DFT results

When RbGeClF<sub>3</sub> in No. 8 is calculated with DFT-r2SCAN, the calculated least direct gap is 4.24 eV.
When thorium tetraboride in No. 127 is calculated with DFT-r2SCAN, the volume is 11 Å³/atom. As measured, it has a volume of 10.83 Å³/atom (diffraction).